Calculated properties

At the DFT-PBEsol level, GeC5 (P3m1) shows an electron effective mass m* of 0.45 mₑ.
According to DFT-PBEsol, ordered Ge0.5Si0.5O2 (#187) (at p = 8 GPa) has an electron effective mass m* of 0.55 mₑ.
At the DFT-PBE level, Sn2CO6 (#21) shows an atomic volume of 17 A^3/atom.
At the DFT-PBE level, ZrVSi2 (#47) shows a crystallographic density Dx of 5.271 g/cm3, a mean NN distance of 2.648 angstrom, a lattice parameter a of 3.624 angstrom, a lattice parameter b of 3.862 angstrom, a unit-cell edge length c of 4.465 angstrom and a ⟨d⟩ from the V site to its 12 NNs of 2.825 angstrom.
According to PET-OMat-S (machine-learned potential), anatase titanium dioxide (biaxially strained by -1% in the (110) plane) has an atomic volume of 12 A^3/atom. Experimentally, unstrained TiO2 (I41/amd) has a volume of 11.37 Å³/atom (298 K, diffraction).
At the PW91 level, Ba2PbGeF12 (#12) (-4.5% uniaxial deformation along [010]) shows an electron effective mass m* of 1.32 mₑ.
According to DFT-PBE, VAg3 (#221) (-0.5% uniaxial deformation along [111]) has a D(E) averaged from about 0.2 eV below to about 0.2 eV above EF of 0.687 states/eV per atom, a ⟨vF⟩ of 3.348 10⁵ m/s, a spin polarisation near the Fermi level of 38.07 %, a highest spin moment of any atom of 2.761 μ_B, a strain energy of 0.152 meV per atom and a uniaxial stress σ (positive in tension) of -0.593 GPa.
At the PBEsol0 level, In4Ga2P3Sb3 (#8) (+1.6% (001) biaxial strain, out-of-plane dimension fixed) (remark: doubtful: the step to a band edge, which was taken from another method's bands, may not hold here) shows a computed energy gap of 0.0 eV.
At the DFT (LDA) level, GaAlO3 (#8) (remark: doubtful: it includes the strain energy of another functional's geometry) shows an enthalpy of formation of -2.7 eV atom⁻¹.
According to rVV10, ordered W0.25Mo0.75STe (#156) has an atomic volume of 22 A^3/atom.
According to AM05, cubic perovskite SrNbO3 (Pm-3m) (+2.4% biaxial strain in the (001) plane, other dimensions held) (remark: doubtful: it includes the strain energy of another functional's geometry) has a strain energy of 39.38 meV per atom.
At the PBE+D3(BJ) level, ordered W0.25Mo0.75Se2 (#25) (applied [100]–[010] shear of +1.2%) shows a mh* (harmonic average over directions) of 0.904 mₑ, a strain energy of 0.208 meV per atom and a shear stress component of 0.275 GPa.